Calculated properties

crystal  symmetry  case  experiment  functional  result
Hf2SnSSe5  P3m1  -  -  r2SCAN+D3(BJ)  formation energy from the elements -1.23 eV atom⁻¹
AlCu₂BS₄  I4̄  +1.6% biaxial strain in the (001) plane  -  optB88-vdW  energy difference ΔE with respect to the unstrained lattice 3.029 meV atom⁻¹; ⟨σ∥⟩ (tension positive) 1.757 GPa
Zn₄Se₃Te  Pmm2  -  -  r2SCAN+rVV10  V/N 23.7 Å3/atom
cubic Li₂S  -  -  formation enthalpy = -440 kJ/mol (298 K, thermochemical tables)  DFT (PBEsol)  formation energy from the elements -1.37 eV atom⁻¹